Calculated properties

r2SCAN predicts that BaMn2O3 (Immm) has a cell volume per atom of 14 Å³ per atom. When it is measured, the volume is 14.23 Å³/atom (diffraction).